| Formula | Symmetry | observed | Functional | Average volume per atom [Å3/atom] |
|---|---|---|---|---|
| TaSe2 | P6322 | TaSe2 (P63/mmc): volume 21.67 Å³/atom (diffraction) | GGA-PBE | 24.1 |
| tungsten(VI) oxide | P2₁/c, monoclinic | WO3 (P4/nmm): volume 13.83 Å³/atom (diffraction) | r2SCAN+D4 | 13.0 |